Simulation summary

monoclinic BiAg₂AsO₆ in C2, #5 | HSE | volume 13.9 Å³/atom
hexagonal TiN in P6₃/mmc, #194, initial structure: wurtzite | AM05 | volume 10.9 Å³/atom [experimental value: TiN (Fm-3m): volume 9.51 Å³/atom (diffraction)]
tetragonal ordered AlZr₀.₅Ti₀.₅ in P4mm, #99 | r²SCAN | volume 17.9 Å³/atom
TlCu3S2 in C2/m | HISS | volume 18.5 Å³/atom
trigonal ordered W₀.₅Mo₀.₅S₁.₇₅Se₀.₂₅ in P3m1, #156, +1.5% isotropic strain within the (0001) plane | GFN1-xTB (tight binding) (remark: doubtful: it relaxed to a cell whose proportions differ from the given one's by over 8%) | volume 18.0 Å³/atom
rhombohedral SiP in R3̄m, #166 | HSE06+D3(BJ) | volume 19.1 Å³/atom [experimental value: SiP (Cmc21): volume 20.64 Å³/atom (293 K, diffraction)]
rhombohedral FeCr₃Mo₂ in R3̄m, #166 | PET-OMat-S (machine-learned potential) | volume 12.8 Å³/atom
Cd3Hg2Se2Te3 in R3m | Stillinger-Weber (force field) | volume 31.3 Å³/atom
hcp Mn in P6₃/mmc, #194 | DFT-LDA | volume 10.1 Å³/atom [experimental value: Mn (I-43m): volume 12.20 Å³/atom (diffraction)]
Ba2ScAsS5O in I4mm | r²SCAN | volume 21.8 Å³/atom
trigonal Zn₂MgSrGe₂ in P3̄m1, #164 | SCAN | volume 20.3 Å³/atom
Pd3PtAu2In6 in Immm | GGA-PBEsol | volume 17.9 Å³/atom